r²SCAN run on Zr-Cu-Ga compound Zr₃CuGa₃ [C2/m] finished: mean atomic volume = 18.0 Å³/atom
r2SCAN+rVV10 run on chalcopyrite SnCdSb₂, (110) facet finished: semilocal EA = 4.49 eV, ionization energy (IE) calculated with a semilocal XC functional = 4.61 eV
r2SCAN+rVV10 run on KAgHfTe3 [P21/m], (10-1) surface finished: VBM depth below vacuum = 2.89 eV
r²SCAN run on Zr4TiC5 [R-3m] finished: formation energy = -0.96 eV/atom
r²SCAN run on Sr4V4O11 [C2] finished: mean atomic volume = 12.9 Å³/atom
r2SCAN+rVV10 run on Ge7Si9 [P1] finished: mean atomic volume = 21.1 Å³/atom
r2SCAN+rVV10 run on rubidium silver niobium selenide (Rb₂AgNbSe₄) [Fddd], (001) facet finished: VBM depth below vacuum = 4.75 eV
HSE06 with spin-orbit coupling where it matters, over all directions run on actinium aluminum oxide (AcAlO₃) [Pm3̄m] finished: CBM effective mass = 0.43 mₑ
HSE06 run on ZnNdAsO [P4/nmm] (remark: 4f levels left out) finished: calculated bandgap energy = 1.64 eV; vs measured: band gap = 1.9 eV (optical)
r2SCAN+rVV10 run on osmium aluminum bismuth arsenide (OsAl₁₅Bi₈As₈) [C2] finished: mean atomic volume = 26.7 Å³/atom
r²SCAN run on cobalt platinum silicide (CoPt₃Si₈) [Pm3̄m] finished: mean atomic volume = 15.0 Å³/atom
r²SCAN run on bismuth niobium tungsten oxide (Bi₃Nb₁₂WO₃₆) [P1] finished: maximum local magnetic moment = 0.38 Bohr magnetons
r²SCAN run on La-Al compound La₃Al [Pm3̄m], (111) facet, slab: large finished: energy of oxygen adsorption with the regularized-restored SCAN (r²SCAN) functional = -3.163 eV
r²SCAN run on NaGeN [P6₃mc], (0001) facet (remark: may be polar) finished: surface formation energy = 0.93 J/m2
r²SCAN run on promethium silver antimonide (PmAgSb₂) [P4/nmm], (112) facet finished: energy of oxygen adsorption with the regularized-restored SCAN (r²SCAN) functional = -0.301 eV, r²SCAN adsorption energy of OOH = 2.54 eV, difference in adsorption energy (O minus OOH) at the r2SCAN level = -2.84 eV
r²SCAN run on Mg-Ag compound MgAg₁₅ [P4/mmm], spin-unpolarized finished: mean atomic volume = 17.3 Å³/atom
HSE06 run on double perovskite MoErSr₂O₆ (remark: 4f levels left out) finished: calculated minimum direct energy gap = 1.36 eV
r2SCAN+rVV10 run on Th₄As₃Se [Pmmm] finished: elongation of the Wulff polyhedron = 1.01, Wulff shape flatness = 1.01, area-averaged γ of the equilibrium crystal shape (ECS) = 1.042 J/m2, formation energy at a particle size of 5 nm = -1.394 eV/atom, sphericity of the equilibrium crystal shape = 0.81
r²SCAN run on La-Cu-Zn compound LaCu₄Zn₈ [I4/mmm] finished: bulk modulus B_0 = 103 GPa
HSE06 run on K3Ta(O2)4 [I-42m] finished: mean atomic volume = 15.6 Å³/atom
HSE06 with spin-orbit coupling where it matters, at 300 K run on chalcopyrite SnBeAs₂ finished: hole density-of-states effective mass (HSE06) = 0.29 mₑ
r2SCAN, from the Fermi surface run on full-Heusler GaHfCo₂ finished: average Drude plasma frequency = 3.87 eV
r2SCAN+U run on MnSc2O4 [Fd-3m], (100) surface finished: VBM depth below vacuum = 4.59 eV
PBEsol run on ZrSi2-type hafnium disilicide, (010) facet finished: surface formation energy = 1.90 J/m2